DFT results

La2NiZn in R3m by MACE-MPA-0 (machine-learned potential) (remark: doubtful: it relaxed to a cell whose proportions differ from the given one's by over 8%) → atomic volume 23.9 Å^3/atom
Zr₂AuGa in P4/mmm by DFT-PBEsol → atomic volume 18.5 Å^3/atom
SrCaO₂ in P4/mmm, 3/3 SL by rigid-ion Morse (force field) → atomic volume 15.3 Å^3/atom
Sn2Te3 in R-3m by r2SCAN+rVV10 → atomic volume 31.7 Å^3/atom
Cs₂RbInF₄ in P2/m by DFT-HSE06 → atomic volume 25.1 Å^3/atom
Sr6ZrO8 in Fm-3m, +3% uniaxial strain along [111] by rigid-ion Morse (force field) → atomic volume 18.0 Å^3/atom
Ru2RhNiAl4 in Pmm2 by DFT-PBEsol → atomic volume 12.8 Å^3/atom
calcite calcium carbonate, under 7.5 GPa pressure by SevenNet-0+D3(BJ) (machine-learned potential) → atomic volume 11.3 Å^3/atom; vs measured: CaCO3 (R-3c) at ambient pressure: volume = 12.25 Å³/atom (297 K, diffraction)
PbB₂HfS₆ in R-3 by MS-B86bl → atomic volume 22.5 Å^3/atom
Ba₂PdCuSb₂ in P-6m2 by DFT-r2SCAN → atomic volume 29.8 Å^3/atom
MgAgSn in P6₃/mmc by optB86b-vdW → atomic volume 21.3 Å^3/atom
infinite-layer SrCuO₂ by DFT-PBEsol → atomic volume 13.0 Å^3/atom
Hf2CN4 in P-3m1 by vdW-DF → atomic volume 12.8 Å^3/atom
Ni2AuCd in P4/mmm by PET-MAD-S 1.6 (machine-learned potential) → atomic volume 14.2 Å^3/atom
Sc₂PC in R-3m by DFT-PBEsol → atomic volume 15.1 Å^3/atom
KNaMg₂As₂ in P4mm by PET-OMat-S (machine-learned potential) → atomic volume 25.7 Å^3/atom
Pt₅Pd₃ in R-3m by PET-MAD-S 1.6 (machine-learned potential) → atomic volume 15.2 Å^3/atom
Sr₂InSbO₆ in C2/m by DFT-r2SCAN → atomic volume 13.4 Å^3/atom
LuGeNO₂ in Imma by MACE-MPA-0+D3(BJ) (machine-learned potential) → atomic volume 10.4 Å^3/atom
2H-tungsten disulphide in P6₃/mmc, under biaxial strain of -2% in the (0001) plane by GFN1-xTB (tight binding) (remark: doubtful: it relaxed to a cell whose proportions differ from the given one's by over 8%) → atomic volume 16.5 Å^3/atom; vs measured: unstrained WS2 (P63/mmc): volume = 17.68 Å³/atom (diffraction)
Ba2Ir2CoRhB4 in C222 by DFT-r2SCAN → atomic volume 17.1 Å^3/atom
SnSi₃O₈ in P3 by DFT-r2SCAN → atomic volume 17.4 Å^3/atom
Li2TiN2 in P-3m1, -1.2% uniaxial strain along [1-100] by rev-vdW-DF2 → atomic volume 8.8 Å^3/atom
RhSi2 in Fm-3m by SCAN → atomic volume 14.9 Å^3/atom
Zn₃S₂Se in I-4m2, under biaxial strain of -1% in the (100) plane by BLYP+D3(BJ) → atomic volume 20.7 Å^3/atom
BeAgAuGeS4 in I-4 by CAM-B3LYP+SOC → atomic volume 20.0 Å^3/atom
half-Heusler TiIrAs in F-43m, at 2 GPa by HISS → atomic volume 16.6 Å^3/atom
NaGaAs in C2/m, -2% biaxial strain in the (001) plane by PET-OMat-S (machine-learned potential) → atomic volume 23.6 Å^3/atom
PtSi2 in Cmce by r2SCAN+SOC → atomic volume 15.4 Å^3/atom
SrSn₃O₄ in P-62c by r2SCAN+D3(BJ)-ATM → atomic volume 17.9 Å^3/atom
HfV₃C₄ in Pm-3m by DFT-r2SCAN → atomic volume 9.9 Å^3/atom
WPt5 in P-62m, at 3 GPa by DFT-HSE06 → atomic volume 15.0 Å^3/atom